Calculated properties

Fe$_{2}$TlS$_{2}$ (I4/mmm) was studied in BEEF-vdW (remark: doubtful: it includes the strain energy of another functional's geometry), where its ΔH$_{f}$ equals -0.36 eV per atom.
Within GAM, Ba$_{2}$Cu$_{4}$Zn$_{5}$ (C2/m) (remark: doubtful: it includes the strain energy of another functional's geometry) is found to have a ΔH$_{f}$ of 0.19 eV per atom.
Within r2SCAN, LuAg5 (C2/m) is found to have a ΔH$_{f}$ of -0.11 eV per atom.
MgAg$_{2}$SiSe$_{4}$ (I$\bar{4}$2m) was studied in SevenNet-l3i5 (machine-learned potential), where its ΔH$_{f}$ equals -0.51 eV per atom.
In$_{5}$Sn$_{2}$ (C2/m) was studied in MS-B86bl (remark: doubtful: it includes the strain energy of another functional's geometry), where its ΔH$_{f}$ equals 0.01 eV per atom.
Within WC, Na$_{2}$CrO$_{4}$ (I$\bar{4}$2m) (remark: doubtful: it includes the strain energy of another functional's geometry) is found to have a ΔH$_{f}$ of -2.01 eV per atom. When Na2CrO4 (Cmcm) is measured, the formation enthalpy is -1342 kJ/mol (298 K, Barin's thermochemical tables).
Within MACE-MPA-0 (machine-learned potential), Ba$_{3}$Cu$_{2}$O$_{6}$ (I4/mmm) is found to have a ΔH$_{f}$ of -1.79 eV per atom.
Within r2SCAN, Ti$_{2}$CrMnO$_{8}$ (Cm) is found to have a ΔH$_{f}$ of -2.64 eV per atom.